Calculated properties

* hcp Ca (P63/mmc), started as hcp: DFT (LDA) N(E) within ~0.2 eV of E_F 1.190 states/eV per atom, mean carrier speed at the Fermi energy 2.844 10⁵ m/s, free-carrier plasma energy averaged over all directions 2.846 eV, ω_p (basal plane) 2.596 eV, unscreened plasma frequency along c 3.289 eV, orientation-averaged ρλ product 22.26 10⁻¹⁶ Ω m²
* HfSiC2 (P3m1), -1.6% uniaxial strain along [1-100]: DFT-PBEsol arithmetic mean of the Voigt and Reuss shear moduli 59.15 GPa, polycrystalline Young's modulus (Hill) 159.5 GPa, energy relative to the unstrained structure 2.299 meV per atom, applied uniaxial stress (σ > 0 for tension) -3.354 GPa, ν_H 0.348
* zinc-blende AlAs (F-43m), -1.6% biaxial strain in the (110) plane: GFN1-xTB (tight binding) volume 21 Å³ per atom; vs observed: unstrained AlAs (F-43m): volume 22.67 Å³/atom (diffraction)
* antifluorite dilithium selenide, uniaxial [111] strain of +2%: DFT-PBEsol length of lattice vector a 5.980 angstrom, crystallographic density D_x 2.885 g cm⁻³, mean NN distance 2.579 angstrom, shortest Se–neighbor distance in the first coordination shell 2.579 angstrom, longest Se–neighbour distance in the first coordination sphere 2.619 angstrom, ⟨ε_⊥⟩ -0.346 %; vs observed: unstrained Li2Se (Fm-3m): a = 6.017 Å (295 K), density 2.91 g/cm³
* trigonal strontium copper antimonide (SrCu2Sb2) (P-3m1): DFT-PBEsol volume 24 Å³ per atom
* tetragonal AlB3N4 (P-4m2), under biaxial strain of -2.25% in the (100) plane: DFT-PBEsol theoretical VBM–CBM gap 2.9 eV
* hexagonal lithium borocarbide (P6_3/mmc): DFT-PBEsol volume 8 Å³ per atom
* trigonal lead mercury telluride (Pb2HgTe3) (P-3m1): DFT-r2SCAN volume 33 Å³ per atom
* tetragonal Pb2MgSe2Te (I4/mmm): DFT-r2SCAN volume 28 Å³ per atom
* CsCl-type MgLa: DFT-PBEsol length of lattice vector a 3.909 angstrom, crystallographic density D_x 4.538 g cm⁻³, mean NN distance 3.385 angstrom; vs observed: a = 3.98 Å (B2)
* zinc-blende indium monophosphide, uniaxial [110] strain of +1.2%: HSE06@PBE theoretical VBM–CBM gap 1.3 eV; vs observed: unstrained InP (zincblende, F-43m): band gap 1.34 eV (298 K, direct)
* TaSb2 (I4/mcm): DFT-PBEsol ρ_0λ along c 9.860 10⁻¹⁶ Ω m²
* cubic boron monoarsenide (F-43m): DFT-PBEsol volume 14 Å³ per atom; vs observed: volume 13.63 Å³/atom (diffraction)
* monoclinic GaAl2P2N (Cm): PET-OMat-S (machine-learned potential) Debye characteristic temperature from elastic data 542.6 K
* trigonal PbAs2O6 (P-31m): DFT-r2SCAN volume 13 Å³ per atom
* tetragonal mercury zinc sulfide (HgZn2S3) (I-4m2): DFT-PBEsol orientationally averaged effective hole mass (harmonic average) 0.249 m₀, arithmetic mean of the Voigt and Reuss shear moduli 25.96 GPa, polycrystalline Young's modulus (Hill) 69.54 GPa, stiffness matrix element C11 113.4 GPa, stiffness matrix element C12 38.61 GPa
* trigonal lanthanum aluminum germanide (LaAl2Ge2) (P-3m1), uniaxial [0001] strain of -2%: DFT-PBEsol volume 22 Å³ per atom; vs observed: unstrained LaAl2Ge2 (P-3m1): volume 22.43 Å³/atom (diffraction)
* InAlN2 (R-3m), on the lattice of ScAlN2: DFT-HSE06 theoretical VBM–CBM gap 3.7 eV; vs observed: Al0.5In0.5N (alloy, wurtzite, P63mc): optical gap 2.56 eV (film, sputtered on sapphire, degenerate n-type 10^20-10^21 cm-3, Burstein-Moss shifted)
* tetragonal lanthanum orthovanadate: PET-OMAD-S (machine-learned potential) arithmetic mean of the Voigt and Reuss shear moduli 30.03 GPa, polycrystalline Young's modulus (Hill) 77.23 GPa, stiffness matrix element C11 103.8 GPa, stiffness matrix element C12 4.09 GPa, stiffness matrix element C13 44.32 GPa, stiffness matrix element C33 208.1 GPa
* chalcopyrite CuTlS2: DFT (LDA) (remark: doubtful: it includes the strain energy of another functional's geometry) E_form -0.3 eV/atom; vs observed: formation enthalpy -98.61 kJ/mol (298 K, EMF with liquid electrolyte)
* rhombohedral thallium bismuth disulfide (R-3m): revPBE theoretical direct band gap 0.313 eV; vs observed: band gap 0.4 eV
* hexagonal nickel trialuminide (P-6m2): vdW-DF2 N(E) within ~0.2 eV of E_F 0.447 states/eV per atom
* tetragonal intermetallic MoCo2Al (P4/mmm): DFT-r2SCAN lowest optical phonon frequency at Γ (imaginary shown as negative) 174.1 cm-1
* hcp elemental cadmium: DFT-PBEsol lowest optical phonon frequency at Γ (imaginary shown as negative) 36.98 cm-1
* W (Im-3m): DFT-r2SCAN volume 16 Å³ per atom; vs observed: volume 15.85 Å³/atom (diffraction)
* wurtzite indium mononitride (P6_3mc): DFT-PBEsol (remark: without LO-TO splitting) highest optical phonon frequency at Γ 560 cm-1; vs observed: InN (F-43m): highest zone-centre phonon 457 cm⁻¹ (film, Raman scattering)
* cubic intermetallic ScAg2Mg (Fm-3m): DFT-PBEsol incompressibility 83 GPa
* trigonal TiRuCN (P3m1): DFT-r2SCAN lowest optical phonon frequency at Γ (imaginary shown as negative) 79.45 cm-1
* rhombohedral scandium orthoborate (R-3c), lattice parameters set to LuBO3 values: DFT-PBEsol mean NN distance 1.567 angstrom, mean distance between the scandium site and the 6 closest atoms 2.220 angstrom
* InAu2Sb (P-6m2): PET-MAD-S 1.6 (machine-learned potential) volume 23 Å³ per atom
* vacancy-ordered double perovskite cesium hexaiodotellurate(IV): HSE06@PBE theoretical direct band gap 2.154 eV
* rock-salt lead monoselenide: DFT-PBEsol E_form -0.5 eV/atom; vs observed: formation enthalpy -102.9 kJ/mol (298 K)